{"compound": "V3Pt", "space_group": "P4/mmm", "method": "r²SCAN", "V/N [Å^3/atom]": 13.8, "lab value": "V3Pt (Pm-3n): volume 13.95 Å³/atom (diffraction)"}
{"compound": "BiI3", "space_group": "R-3c", "method": "perturbation theory for the dielectric response (r2SCAN)", "high-frequency relative permittivity used in polaron modelling": 7.81}